{"compound": "H₄Hg₂As₂BrCl", "space_group": "Pmm2", "method": "DD-r2SCANH", "computed energy band gap [eV]": 3.52}
{"compound": "Ti₂Pt₃S₃Se₇", "space_group": "P3m1", "system": "shear strain of +3.6% between the [11-20] and [1-100] directions", "method": "rev-vdW-DF2", "computed energy band gap [eV]": 0.00}
{"compound": "CsCuBr₃", "space_group": "I4/mmm", "method": "HSE06", "computed energy band gap [eV]": 0.52, "experiment": "CsCuBr3 (orthorhombic, face-sharing octahedral dimers, C2221): band gap 1.8 eV (powder, 300 K, diffuse reflectance UV-Vis)"}
{"compound": "CdTiBr6", "space_group": "R-3", "method": "PBEsol", "computed energy band gap [eV]": 1.13}
{"compound": "B₂In₃N₄P", "space_group": "I-4m2", "method": "evGW0@r2SCAN", "computed energy band gap [eV]": 0.58}
{"compound": "Co₂RuNi₂Al₅", "space_group": "P4mm", "system": "ε = -4.5% along [001], all other strain components zero", "method": "r2SCAN", "computed energy band gap [eV]": 0.00}
{"compound": "KSbI₄", "space_group": "C2/m", "system": "+1.5% (100) biaxial strain, out-of-plane dimension fixed", "method": "r2SCAN+D3(BJ)", "computed energy band gap [eV]": 1.64}
{"compound": "TiWNbC₃", "space_group": "P3m1", "method": "HSE06", "computed energy band gap [eV]": 0.00}
{"compound": "1T-SnS₂", "method": "LDA", "computed energy band gap [eV]": 1.24, "experiment": "band gap 2.21 eV (CdI2 type, single crystal, 300 K, indirect, allowed transitions, optical absorption)"}
{"compound": "Ti₂ZrMoS₈", "space_group": "P2/m", "system": "under uniaxial strain of -0.75% in the [100] direction", "method": "rVV10", "computed energy band gap [eV]": 0.00}
{"compound": "MnS2", "space_group": "P-3m1", "system": "+1.2% biaxial strain in the (0001) plane", "method": "rev-vdW-DF2", "computed energy band gap [eV]": 0.00, "experiment": "unstrained MnS2 (Pa-3): band gap 2.0 eV (approximate value quoted from Zhou et al.)"}
{"compound": "Pd₂AuIn", "space_group": "P4/mmm", "method": "HSE06", "computed energy band gap [eV]": 0.00}
{"compound": "PdTi₂Te₄", "space_group": "C2/m", "method": "HSE06", "computed energy band gap [eV]": 0.00}
{"compound": "Zr₂MnSi₂", "space_group": "C2/m", "method": "HSE03", "computed energy band gap [eV]": 0.00}
{"compound": "RuCo2IrRh2Al6", "space_group": "Fmm2", "method": "HSEsol", "computed energy band gap [eV]": 0.00}
{"compound": "C₂₄H₂₀O₄", "space_group": "P2₁/c", "method": "HISS", "computed energy band gap [eV]": 1.00}
{"compound": "GeSnO₄", "space_group": "C2", "system": "under 5 GPa", "method": "PBEsol+D3(BJ)", "computed energy band gap [eV]": 1.39}
{"compound": "YReNi₄", "space_group": "F-43m", "method": "LDA", "computed energy band gap [eV]": 0.00}
{"compound": "CuCr₂S₄", "space_group": "P2/m", "method": "HSEsol", "computed energy band gap [eV]": 0.00, "experiment": "CuCr2S4 (spinel, Fd-3m): band gap 0 eV (metallic, no gap)"}
{"compound": "Zr₃NiGe₂Si₂", "space_group": "Pmm2", "system": "under 5 GPa", "method": "BEEF-vdW", "computed energy band gap [eV]": 0.00}
{"compound": "Mn₅Co", "space_group": "Pmmm", "method": "r2SCAN", "computed energy band gap [eV]": 0.00}
{"compound": "CdZrO₃", "space_group": "R-3", "method": "SCAN", "computed energy band gap [eV]": 3.65}
{"compound": "In₃NAs₂", "space_group": "Imm2", "method": "r2SCAN", "computed energy band gap [eV]": 0.00}
{"compound": "Ti₂Ni₄ZnAl", "space_group": "P-3m1", "system": "under uniaxial strain of -3.6% in the [1-100] direction", "method": "HISS", "computed energy band gap [eV]": 0.00}